compound; symmetry; case; theory; remark; result; measured
FeIr4; C2/m; -2% biaxial strain in the (001) plane; HSE06; -; "electronic density of states near the Fermi level (within about 0.4 eV) 0.498 states/eV per atom; highest spin magnetic moment among all atomic sites 3.498 Bohr magnetons"; -
rhombohedral Mn2HgMgTe4; R3m, #160; -; HSE12s; not the ground state; theoretical band gap 1.29 eV; -
tetragonal Be3Cd2Te5; I-4m2, #119; -; revTPSS; -; theoretical direct band gap 1.852 eV; -
tetragonal HfSc2As3; I4/mmm, #139; -; r²SCAN; -; E_form -1.47 eV atom⁻¹; -
Pt5PbGe; P4/mmm; -; r²SCAN; -; "electronic density of states near the Fermi level (within about 0.2 eV) 0.138 states/eV per atom; Hill shear modulus 59.74 GPa; Young's modulus (Voigt–Reuss–Hill average) 162.5 GPa; second-order elastic constant C11 263.7 GPa; second-order elastic constant C12 185.4 GPa; second-order elastic constant C13 147.9 GPa"; -
beta-NaC2N3; -; constrained to the AgC2N3 lattice; PBEsol; -; conduction-band effective mass 1.37 m₀; -
tetragonal Ir4FeCa2Ge3; P-4m2, #115; -; r²SCAN; -; V/N 17.8 Å³ per atom; -
orthorhombic CdP2; -; +1% (100) biaxial strain; HSE12; -; theoretical band gap 2.39 eV; unstrained CdP2 (P43212): band gap = 2.02 eV (single crystal, 293 K)
hexagonal NbLiTe2; P63/mmc, #194; -; PBEsol; -; theoretical direct band gap 1.072 eV; -
α-rhombohedral B; -; -; LDA; -; theoretical direct band gap 1.785 eV; B (amorphous): smallest direct gap = 2.08 eV (298 K, onset of direct absorption, tentative assignment, 0.37 um film, optical absorption)
HfSn2; P6422; -; MACE-MPA-0 (machine-learned potential); -; E_form -0.26 eV atom⁻¹; -
orthorhombic InZnPO; Pmc21, #26; -1.5% [100] uniaxial strain; HSE06; doubtful; theoretical direct band gap 0.370 eV; -
MgIr2Ge2; Pmmn; -; PBEsol; -; K_0 153 GPa; -
triclinic BaSi7P10; P1, #1; +1.6% (001) biaxial strain; SCAN; doubtful; conduction-band effective mass 0.36 m₀; -
hexagonal ScPO4; P6222, #180; constrained to the AlPO4 lattice; r²SCAN; -; conduction-band effective mass 0.63 m₀; -
BeSb2; P21/c; at 5 GPa; GAM; -; harmonic mean of the directional hole effective masses 0.238 m₀; -